Calculated properties

crystal & space group & system & theory & remark & result & measured \\
\hline
Ba2LaTaO6 & R-3 & +1.5% uniaxial strain along [1-100], other dimensions held & HSE06 & doubtful & mean electron mass 0.74 electron masses & - \\
AlAsGa₆P₆ & R3m, no. 160 & 2 GPa & PBEsol & - & volume 20 Å³ per atom & - \\
Zr3TiC2Sn2 & P3m1 & - & PET-OMAD-S (machine-learned potential) & - & lowest optical phonon at the zone centre (negative if imaginary) 63.13 cm⁻¹ & - \\
NbS₃ & Cmcm, no. 63 & - & r²SCAN+D3(BJ) & - & density of states within about 0.2 eV of the Fermi level 0.247 states/eV per atom & - \\
InPb₂Pd₉ & P-3m1, no. 164 & - & r²SCAN & - & density of states within about 0.4 eV of the Fermi level 0.638 states/eV per atom & - \\
As₄Sn₃ & P-43m, no. 215 & 1 GPa & r²SCAN & without LO-TO splitting & top optical phonon 228 cm⁻¹ & - \\
Cu₄In₃Sb₂Sn₃ & R3m, no. 160 & - & HSE06 & - & density of states within about 0.4 eV of the Fermi level 0.331 states/eV per atom & - \\
Ta2Re2S5Te3 & P3m1 & - & LDA & doubtful: it includes the strain energy of another functional's geometry & energy of formation -0.6 eV per atom & - \\
Cs₂PbSe₆Sn & P1, no. 1 & - & r²SCAN & - & hole mass (harmonic mean over directions) 1.842 m_e & - \\
As₈Te₃ & R-3m, no. 166 & 2 GPa & LDA & doubtful: the k-mesh, or the interpolation on it, may be too coarse & density of states within about 0.4 eV of the Fermi level 0.205 states/eV per atom & - \\
Al₂GeSe & I-42d, no. 122 & - & SevenNet-0 (machine-learned potential) & - & shear modulus (Hill average) 17.24 GPa; Young's modulus (Hill average) 46.20 GPa; elastic constant C11 66.59 GPa; elastic constant C12 45.97 GPa; elastic constant C13 38.57 GPa; elastic constant C33 57.88 GPa & - \\
Cu₃IrSc₄ & I4/mmm, no. 139 & I4/mmm atomic arrangement with 42% mixed pairs & PET-MAD-S 1.6 (machine-learned potential) & - & volume 17 Å³ per atom & - \\
pyrochlore Lu₂O₇Pt₂ & - & -3.6% biaxial strain parallel to (111) & HSE06 & - & calculated smallest direct gap 3.633 eV; median energy of the optical transitions 7.988 eV & - \\
Al₂CoNi & I4/mmm, no. 139 & - & revTPSS & - & energy of formation -0.6 eV per atom & - \\
Au₃Hf₅ & P4/mmm, no. 123 & - & MACE-MPA-0 (machine-learned potential) & - & elastic constant C44 80.48 GPa; Poisson's ratio (Hill average) 0.338; longitudinal speed of sound in a polycrystal 3.707 km/s; transverse speed of sound in a polycrystal 1.833 km/s; elastic Debye temperature 225.1 K & - \\
Pd₃SSe₄Te & P3m1, no. 156 & - & r²SCAN+D3(BJ) & - & density 7.340 g/cm³; mean distance to the nearest neighbour 2.527 Å; lattice constant a 3.773 Å; lattice constant c 14.58 Å; mean distance from the Pd site to its 6 nearest neighbours 2.535 Å & - \\
AsAuO₆Sr₂ & C2/m, no. 12 & -0.75% biaxial strain parallel to (010) & r²SCAN & doubtful & mean electron mass 3.36 electron masses & - \\
MoNb₂Se₄Te₂ & P3m1, no. 156 & - & TM & doubtful: it includes the strain energy of another functional's geometry & energy of formation -0.7 eV per atom & - \\
BPd₃Yb & Pm-3m, no. 221 & - & r²SCAN & - & volume 16 Å³ per atom & volume 13.66 Å³/atom (diffraction) \\
GeNiO₃ & R32, no. 155 & R32 atomic arrangement with 75% mixed pairs & PET-OMat-S (machine-learned potential) & - & volume 10 Å³ per atom & - \\
Se₃Sr₄ & R-3m, no. 166 & - & PBEsol & - & elastic constant C33 61.52 GPa; elastic constant C44 15.90 GPa; Poisson's ratio (Hill average) 0.274; longitudinal speed of sound in a polycrystal 3.724 km/s; transverse speed of sound in a polycrystal 2.078 km/s; elastic Debye temperature 213.8 K & - \\
Sc5SeTe4 & R-3m & - & HSE06 & - & volume 24 Å³ per atom & - \\
IrNiSr & Imma, no. 74 & ε_[100] = +0.8%, uniaxial & PET-OMat-S (machine-learned potential) & - & energy relative to the unstrained cell 0.624 meV/atom; uniaxial stress, positive in tension 1.369 GPa & - \\
Pb4PtSe2Te3 & I4mm & - & PET-OMat-S (machine-learned potential) & - & lowest optical phonon at the zone centre (negative if imaginary) -37.03 cm⁻¹ & - \\